Computed values

Calculations on a 2D sheet of InSbTe₃ (+3.2% biaxial strain in its plane) with DFT (PBEsol) (remark: doubtful) yield an E_vac − E_CBM of 5.0 eV.
With PET-MAD-S 1.6 (machine-learned potential), we obtain for Lu₂InGaSe₆ (lutetium indium gallium selenide) (space group No. 164) an E_f of -1.0 eV per atom.
Calculations on PdCoSi₄ (palladium cobalt silicide) (space group No. 166) (at 1.5 GPa) with SCAN yield a density of states within about 0.2 eV of the Fermi energy of 0.170 states/eV per atom.
With DFT (PBEsol), we obtain for antiperovskite Fe3RhN (space group Pm-3m) (+1% biaxial strain in the (001) plane) a volume per atom of 11 Å^3/atom.
With DFT (PBEsol), we obtain for TaW₃Si₈ (tantalum tungsten silicide) (space group No. 47) (+3% biaxial strain in the (001) plane, other dimensions held) a density of states within about 0.4 eV of the Fermi energy of 0.221 states/eV per atom, a strain-induced change in total energy of 37.56 meV atom⁻¹ and a mean biaxial stress (tension positive) of 13.61 GPa.
With PBE+U, we obtain for Gd₃ZnGe₂ (gadolinium zinc germanide) (space group No. 62) an a-axis length of 11.75 Å, a lattice parameter b of 4.251 Å and a unit cell dimension c of 11.62 Å.
Calculations on InGaO3 (space group R3c) with PET-OMAD-S (machine-learned potential) yield a volume per atom of 11 Å^3/atom. Experiment gives InGaO3 (P63/mmc) a volume of 11.42 Å³/atom (diffraction).
With HSE06 hybrid DFT, we obtain for Ge₂VSbTe₅ (space group No. 156) (-2.25% biaxial strain in the (0001) plane) (remark: doubtful: the run may have ended in a false, metastable or unconverged electronic or spin state) a net magnetization of 0.2 μB per atom.
With PET-OMat-S (machine-learned potential), we obtain for Nb₄GeC₃ (space group No. 215) an elastic modulus C11 of 185.2 GPa, an elastic modulus C12 of 134.3 GPa and an elastic modulus C44 of -98.65 GPa.
With DFT (PBEsol), we obtain for Ti₂Nb₂CN₃ (space group No. 65) (-2.25% uniaxial strain along [001]) a density of states within about 0.2 eV of the Fermi energy of 0.394 states/eV per atom, a strain-induced change in total energy of 6.336 meV atom⁻¹ and a uniaxial stress (tension positive) of -8.715 GPa.
Calculations on Na₂Mn₃VO₈ (sodium manganese vanadium oxide) (space group No. 166) (at 8 GPa) with TPSS yield a density of states within about 0.4 eV of the Fermi energy of 0.473 states/eV per atom, a DOS spin polarization near E_F of -1.18 % and a maximum site-projected spin moment of 2.534 Bohr magnetons.
With optB88-vdW, we obtain for VN (space group P63mc) a volume per atom of 11 Å^3/atom. In the lab, VN (Fm-3m) shows a volume of 8.82 Å³/atom (293 K, diffraction).
With MACE-MPA-0 (machine-learned potential), we obtain for SnHf₅N₈ (tin hafnium nitride) (space group No. 166) (remark: without LO-TO splitting) a highest phonon wavenumber at q = 0 (without LO–TO splitting) of 683 cm^-1.
With HSE06 hybrid DFT, we obtain for HgCd₂S₂Se (space group No. 156) (+1.6% biaxial strain in the (0001) plane, other dimensions held) a computed smallest valence-to-conduction band gap at the same k-point of 0.823 eV.
With PET-OMat-S+D3(BJ) (machine-learned potential), we obtain for ordered InP₀.₅As₀.₅ (space group No. 156) (+3% biaxial strain in the (0001) plane, other dimensions held) a strain-induced change in total energy of 20.03 meV atom⁻¹ and a mean biaxial stress (tension positive) of 3.691 GPa.
With rVV10+U, we obtain for PbZrSrBaO₆ (space group No. 47) an electron effective mass of 0.30 m₀.
Calculations on PtSn4-type Sn₄Ir (-0.75% biaxial strain in the (001) plane) with DFT (PBEsol) yield a volume per atom of 23 Å^3/atom. When unstrained Sn4Ir (I41/acd) is measured, the volume is 22.66 Å³/atom (diffraction).
With DFT (PBE), we obtain for a 2D sheet of CuAuO₄F₂ a computed smallest valence-to-conduction band gap at the same k-point of 1.102 eV.
With DFT (PBE), we obtain for ordered Zr₀.₅Ti₀.₅Si₂ (space group No. 22) (+1.6% uniaxial strain along [010], other dimensions held) a density of states within about 0.2 eV of the Fermi energy of 0.362 states/eV per atom, a strain-induced change in total energy of 2.927 meV atom⁻¹ and a uniaxial stress (tension positive) of 4.091 GPa.
Calculations on ZrSn₃S₈ (zirconium tin sulfide) (space group No. 166) with MACE-MPA-0 (machine-learned potential) yield a volume per atom of 24 Å^3/atom.
Calculations on 1T-HfS2 (space group P-3m1) with PET-OMat-S+D3(BJ) (machine-learned potential) yield a volume per atom of 22 Å^3/atom.
Calculations on Mo₂W₂S₃Te₅ (space group No. 6) (-0.75% uniaxial strain along [100]) with optB88-vdW yield a computed smallest valence-to-conduction band gap at the same k-point of 0.771 eV.
With LAK, we obtain for TaSbS₅ (space group No. 107) a density of states within about 0.2 eV of the Fermi energy of 0.440 states/eV per atom.
With DFT (PBEsol), we obtain for ordered Cd₀.₂₅Hg₀.₇₅Te (space group No. 215) an E_f of -0.2 eV per atom.
Calculations on AlBN₂ (space group No. 160) (at 2.5 GPa) with PET-OMat-S (machine-learned potential) yield a volume per atom of 8 Å^3/atom.
With HSE06@PBE, we obtain for a 2D sheet of PtSe₂ (platinum selenide) a computed band gap E_g of 1.9 eV.
Calculations on tetragonal SnP with DFT (PBEsol) yield a volume per atom of 22 Å^3/atom.
Calculations on MgCu₂O₄ (magnesium copper oxide) (space group No. 88) (at 1.5 GPa) with revPBE+D3(BJ) yield an electron effective mass of 2.31 m₀.
With MACE-MPA-0 (machine-learned potential), we obtain for Zn₄S₂SeTe (space group No. 156) an elastic modulus C44 of 19.23 GPa, a ν_VRH of 0.315, a polycrystalline longitudinal sound velocity of 4.229 km/s, a transverse acoustic velocity v_T in polycrystalline form of 2.197 km/s and a Debye temperature derived from elastic moduli of 256.5 K.
Calculations on monoclinic Cr₃Te₄ (spins ferromagnetic) with DFT (PBE) yield a net magnetization of 1.4 μB per atom. Measurements on Cr3Te4 (C2/m) find a saturation moment per atom of 0.857 μB (approximate, printed per Cr atom).
With DFT (PBE), we obtain for HgPb₃SeTe₃ (space group No. 160) (remark: doubtful) a hole conductivity effective mass (directional harmonic mean) of 0.461 m₀.
With GLLB-SC, we obtain for ordered Sn₀.₂₅Ge₀.₇₅Se (space group No. 6) an electron effective mass of 0.25 m₀.